Calculated properties

Task: estimate the PBE+D3(BJ) result for ordered W0.5Mo0.5SSe (space group P-6m2, #187).
Answer: a-axis length 3.214 Å, lattice parameter c 12.42 Å, crystallographic density Dx 7.502 g/cm³, average nearest-neighbor distance 2.469 Å, minimum distance from Se to its nearest neighbors 2.523 Å and longest center-to-vertex distance in the Se coordination polyhedron 2.523 Å

Q: What does r2SCAN give for NaInTe2 (space group I4/mcm, #140)?
A: The a-axis length is 8.381 Å, the lattice parameter c is 7.250 Å, the crystallographic density Dx is 5.126 g/cm³, the average nearest-neighbor distance is 3.011 Å, the minimum distance from Na to its nearest neighbors is 3.563 Å and the longest center-to-vertex distance in the Na coordination polyhedron is 3.625 Å.
In the lab, it shows a = 8.33, c = 7.27 Å.

Q: What does PBE give for WGeSi (space group Cm, #8) (biaxial ε∥ = +2%, (001) plane)?
A: The a-axis length is 13.01 Å, the b is 3.353 Å, the lattice parameter c is 8.101 Å, the crystallographic density Dx is 10.48 g/cm³, the average nearest-neighbor distance is 2.647 Å and the minimum distance from W to its nearest neighbors is 2.649 Å.

Q: What does PBE+U give for K14Mn2O9 (space group P-3, #147)?
A: The a-axis length is 7.594 Å and the lattice parameter c is 10.72 Å.

Task: estimate the PBE result for AgCu7O4 (space group R-3m).
Answer: a-axis length 6.116 Å, lattice parameter c 15.38 Å, crystallographic density Dx 6.165 g/cm³ and average nearest-neighbor distance 1.880 Å

Task: estimate the r2SCAN result for SnO2 (tin dioxide) (space group P63/mmc, #194).
Answer: a-axis length 6.253 Å, lattice parameter c 10.20 Å, crystallographic density Dx 2.898 g/cm³, average nearest-neighbor distance 1.914 Å and shortest Sn–X distance (X any atom) 1.914 Å
Experiment gives SnO2 (cassiterite, P42/mnm) a density of 7 g/cm³ (synthetic).

Q: What does PBE give for Fe3CoPt4Ni4 (space group Pmm2, #25) (+1% [100] uniaxial strain)?
A: The a-axis length is 3.762 Å, the b is 3.747 Å, the lattice parameter c is 11.03 Å, the crystallographic density Dx is 13.25 g/cm³, the average nearest-neighbor distance is 2.575 Å and the minimum distance from Fe to its nearest neighbors is 2.502 Å.

Q: What does rev-vdW-DF2 give for MnTiO2Br2 (space group Pmm2) (-1% uniaxial strain along [100])?
A: The a-axis length is 3.408 Å, the b is 3.795 Å, the lattice parameter c is 8.612 Å, the crystallographic density Dx is 4.393 g/cm³, the average nearest-neighbor distance is 2.174 Å and the minimum distance from Br to its nearest neighbors is 2.503 Å.

Task: estimate the PBE result for gamma′-TiCo3.
Answer: a-axis length 3.602 Å, crystallographic density Dx 7.986 g/cm³ and average nearest-neighbor distance 2.547 Å
Experiment gives TiCo3 (Pm-3m) a = 3.613 Å (cubic).

Q: What does PBE+D3(BJ) give for ordered SbSBr0.25I0.75 (space group Pm, #6)?
A: The a-axis length is 8.388 Å, the b is 4.026 Å, the lattice parameter c is 10.02 Å, the crystallographic density Dx is 5.282 g/cm³, the average nearest-neighbor distance is 2.697 Å and the cell angle beta (conventional cell) is 90.47 deg.

Q: What does PBE+U give for LiAgCr2O4 (space group P63/mmc, #194)?
A: The a-axis length is 3.057 Å and the lattice parameter c is 23.63 Å.

Task: estimate the PBE result for TiCr3O6 (space group R3, #146).
Answer: a-axis length 4.981 Å, lattice parameter c 13.94 Å, crystallographic density Dx 4.988 g/cm³, average nearest-neighbor distance 1.973 Å, minimum distance from O to its nearest neighbors 1.962 Å and longest center-to-vertex distance in the O coordination polyhedron 2.083 Å

Q: What does PBE give for HfZrTiN3 (space group P3m1, #156) (+1% [0001] uniaxial strain)?
A: The a-axis length is 3.159 Å, the lattice parameter c is 7.788 Å, the crystallographic density Dx is 8.871 g/cm³, the average nearest-neighbor distance is 2.215 Å, the minimum distance from N to its nearest neighbors is 2.163 Å and the longest center-to-vertex distance in the N coordination polyhedron is 2.313 Å.

Task: estimate the r2SCAN result for Ta2W3VC6 (space group Cm, #8) (biaxial ε∥ = -3%, (010) plane).
Answer: a-axis length 5.721 Å, b 5.718 Å, lattice parameter c 7.567 Å, crystallographic density Dx 14.16 g/cm³, average nearest-neighbor distance 2.163 Å and minimum distance from V to its nearest neighbors 2.131 Å

Task: estimate the PBE+D3(BJ) result for AlB5N5P (space group P3m1, #156).
Answer: a-axis length 2.681 Å, lattice parameter c 19.12 Å, crystallographic density Dx 2.540 g/cm³, average nearest-neighbor distance 1.602 Å, minimum distance from B to its nearest neighbors 1.548 Å and longest center-to-vertex distance in the B coordination polyhedron 1.753 Å

Q: What does PBE give for CoGe2 (cobalt digermanide) (space group P-3m1, #164)?
A: The a-axis length is 3.026 Å, the lattice parameter c is 5.612 Å, the crystallographic density Dx is 7.618 g/cm³ and the average nearest-neighbor distance is 2.423 Å.
When CoGe2 (face-centered orthorhombic) is measured, the density is 7.5 g/cm³.

Q: What does rev-vdW-DF2 give for ordered Sn0.5Si0.5SF (space group Pmn21, #31)?
A: The a-axis length is 4.640 Å, the b is 9.600 Å, the lattice parameter c is 5.517 Å, the crystallographic density Dx is 3.364 g/cm³ and the average nearest-neighbor distance is 2.007 Å.

Q: What does PBEsol give for Sn2CO2 (space group I-4m2, #119) (P = 6 GPa)?
A: The a-axis length is 3.441 Å, the lattice parameter c is 11.37 Å, the crystallographic density Dx is 6.944 g/cm³, the average nearest-neighbor distance is 2.019 Å, the minimum distance from O to its nearest neighbors is 1.993 Å and the longest center-to-vertex distance in the O coordination polyhedron is 1.993 Å.

Task: estimate the PBEsol result for C15 lanthanum dialuminide.
Answer: a-axis length 8.062 Å, crystallographic density Dx 4.889 g/cm³, average nearest-neighbor distance 3.014 Å, minimum distance from La to its nearest neighbors 3.342 Å and longest center-to-vertex distance in the La coordination polyhedron 3.491 Å
When it is measured, a = 8.18 Å (C15 (Cu2Mg type), diffraction) and the density is 4.74 g/cm³ (X-ray density).

Q: What does LDA give for GeSi11 (space group R3, #146)?
A: The a-axis length is 6.603 Å, the lattice parameter c is 18.92 Å, the crystallographic density Dx is 2.660 g/cm³ and the average nearest-neighbor distance is 2.336 Å.

Q: What does PBE give for DyNi9Si2 (space group I41/amd)?
A: The a-axis length is 9.749 Å and the lattice parameter c is 6.148 Å.

Q: What does PBE give for B1 calcium sulfide?
A: The a-axis length is 5.717 Å, the crystallographic density Dx is 2.565 g/cm³, the average nearest-neighbor distance is 2.858 Å, the minimum distance from S to its nearest neighbors is 2.858 Å and the longest center-to-vertex distance in the S coordination polyhedron is 2.858 Å.
Measurements on it find a = 5.689 Å (powder, X-ray diffraction) and a density of 2.58 g/cm³ (oldhamite, cubic).

Q: What does PBEsol give for SnGe2N4 (space group Imma, #74) (biaxial ε∥ = +2%, (001) plane)?
A: The a-axis length is 6.130 Å, the b is 6.171 Å, the lattice parameter c is 8.363 Å, the crystallographic density Dx is 6.718 g/cm³, the average nearest-neighbor distance is 1.971 Å and the minimum distance from N to its nearest neighbors is 1.906 Å.

Task: estimate the PBEsol result for PdNi3GeSi3 (space group Pm, #6).
Answer: a-axis length 5.301 Å, b 3.371 Å, lattice parameter c 5.758 Å, crystallographic density Dx 7.091 g/cm³, average nearest-neighbor distance 2.318 Å and cell angle beta (conventional cell) 90.30 deg

Q: What does PBEsol give for HfSnS4 (space group Cmmm, #65) (P = 3 GPa)?
A: The a-axis length is 8.464 Å, the b is 8.356 Å, the lattice parameter c is 3.689 Å, the crystallographic density Dx is 5.415 g/cm³, the average nearest-neighbor distance is 2.480 Å and the mean distance between the hafnium site and the 6 closest atoms is 2.485 Å.

Task: estimate the r2SCAN result for Y2OTe2 (space group P-6m2, #187).
Answer: a-axis length 4.003 Å, lattice parameter c 10.01 Å, crystallographic density Dx 5.366 g/cm³, average nearest-neighbor distance 2.732 Å, minimum distance from Te to its nearest neighbors 3.012 Å and longest center-to-vertex distance in the Te coordination polyhedron 3.074 Å

Task: estimate the PBEsol result for β-K2Hg3Ge2S8 (-1.5% [100] uniaxial strain).
Answer: a-axis length 9.472 Å, b 8.450 Å, lattice parameter c 9.686 Å, crystallographic density Dx 4.648 g/cm³, average nearest-neighbor distance 2.383 Å and minimum distance from S to its nearest neighbors 2.185 Å
In experiments on K2Hg3Ge2S8 (C2), a = 9.595, b = 8.361, c = 9.664 Å (single crystal, 293 K, single-crystal X-ray diffraction, on the paper's own axes). In experiments on unstrained K2Hg3Ge2S8 (orthorhombic, Aea2), the density is 4.674 g/cm³ (calculated from X-ray cell).

Task: estimate the PBE result for Ti2P4Se (space group P-6m2, #187).
Answer: a-axis length 4.263 Å, lattice parameter c 10.20 Å, crystallographic density Dx 3.089 g/cm³ and average nearest-neighbor distance 2.375 Å

Q: What does PBE give for a sheet of PtS2?
A: The a-axis length is 3.573 Å, the average nearest-neighbor distance is 2.401 Å and the vertical distance between the top and bottom atoms is 2.457 Å.

Task: estimate the PBE result for Sr2CuO3 (distrontium cuprate) (space group Immm, #71) (biaxial ε∥ = -2.4%, (001) plane).
Answer: a-axis length 3.467 Å, b 3.882 Å, lattice parameter c 12.91 Å, crystallographic density Dx 5.481 g/cm³, average nearest-neighbor distance 2.166 Å and minimum distance from Cu to its nearest neighbors 1.941 Å
As measured, Sr2CuO3 (Immm) has a = 3.503, b = 3.916, c = 12.716 Å (diffraction, on the paper's own axes).

Task: estimate the PBE+D3(BJ) result for tsumoite (bismuth monotelluride) (biaxial ε∥ = -3%, (0001) plane).
Answer: a-axis length 4.286 Å, lattice parameter c 24.59 Å, crystallographic density Dx 8.572 g/cm³, average nearest-neighbor distance 3.073 Å, minimum distance from Te to its nearest neighbors 3.046 Å and longest center-to-vertex distance in the Te coordination polyhedron 3.491 Å
In experiments on unstrained BiTe (P-3m1), a = 6.47 Å (298 K). In experiments on unstrained BiTe (tsumoite, P-3m1), the density is 8.23 g/cm³.

Task: estimate the PBE result for Hf2CoAl3 (space group P63/mmc, #194).
Answer: a-axis length 5.229 Å and lattice parameter c 8.237 Å